Computed values

polydymite (Ni3S4) was studied in PBE0, where its net spin moment equals 0.00 μB/atom. Within r2SCAN0, Ni2MnGa (Fm-3m) is found to have a net spin moment of 1.50 μB/atom. Experiment gives it a saturation moment per atom of 1.05 μB. rock-salt LiCl (Fm-3m) was studied in vdW-DF2, where its computed minimum vertical gap between the valence and conduction bands equals 6.18 eV. In the lab, it shows a band gap of 9.5 eV (NaCl structure, approximate value). Tl2CdSnSe4 (No. 121) was studied in DFT (PBE), where its enthalpy of formation equals -0.46 eV/atom. PbF2 (Fm-3m) was studied in optB86b-vdW (remark: without LO-TO splitting), where its top zone-centre optical mode equals 249 cm-1. Measurements on PbF2 (Fm-3m) find a highest zone-centre phonon of 257 cm⁻¹ (300 K, Raman scattering). NbSe3 (No. 11) was studied in revTPSS, where its lattice parameter along the a axis equals 10.238 Å, its b-axis lattice constant equals 3.468 Å, its cell parameter along the c axis equals 15.710 Å and its β equals 109.28 deg. Within BLYP, Ba2ZnWO6 (No. 225) is found to have an electronic dielectric constant of 4.81. monoclinic CrCl3 was studied in optB86b-vdW, where its lattice parameter along the a axis equals 5.959 Å, its b-axis lattice constant equals 10.318 Å, its cell parameter along the c axis equals 6.075 Å and its β equals 108.53 deg. Experiment gives CrCl3 (C2/m) a = 5.958, b = 10.333, c = 6.11 Å (powder X-ray diffraction with Si standard, on the paper's own axes).